| crystal | symmetry | case | method | remark | result | observed |
|---|---|---|---|---|---|---|
| MoRuP | Pnma | no spin | r²SCAN+rVV10 | - | volume 13.3 Å³/atom | - |
| C36 MgNi2 | P63/mmc | - | r2SCAN | the magnetic order is undecided | largest atomic moment 0.37 μB; magnetisation 0.17 T; size of the spin polarisation at Fermi level 42 %; lead of parallel spins over the best other order 0.0 meV per magnetic atom | - |
| argyrodite Cu8SiS6 | - | - | DD-r²SCANH with spin-orbit coupling | - | excess of the least direct gap over the band gap by DD-r2SCANH 0.00 eV | - |
| FeGaAl | Pmmm | (010) surface | r2SCAN | - | surface energy 1.54 J/m2 | - |
| PdPtTe3 | R-3m | (0001) surface | r²SCAN+rVV10 | - | surface energy 0.27 J/m2 | - |
| Zr5Sn3P(10-10) surface | P6_3/mcm, No. 193 | slab: large | RPBE | - | adsorption energy of H by RPBE -0.757 eV | - |
| BiB3O6 (bismuth triborate) | C2, No. 5 | - | r²SCAN+rVV10 | - | density 5.18 g/cm³; energy above competing phases 37 meV/atom; cohesive energy 6.19 eV/atom | density = 5.033 g/cm³ (α, single crystal) |
| Zr3BiTe | P21/m | (001) surface | r²SCAN+rVV10 | - | work function 3.69 eV | - |
| La3CuSn2 | Pnma, No. 62 | - | r²SCAN+rVV10 | - | largest atomic moment 0.23 μB; magnetisation 0.12 T; size of the spin polarisation at Fermi level 67 %; lead of parallel spins over the best other order 10 meV per magnetic atom | - |
| Sr3(BO3)P | P6_3/mmc, No. 194 | - | r2SCAN | - | volume 19.1 Å³/atom | volume = 19.02 Å³/atom (diffraction) |
| Pb2Pa2O7 | Cmmm, No. 65 | - | a fit to the RPA's screening (on r²SCAN's bands) | - | inverse range of the screening 1.36 Å⁻¹ | - |
| thenardite-type cadmium orthosilicate | - | nonmagnetic calculation | r2SCAN | - | energy of formation -2.07 eV/atom | - |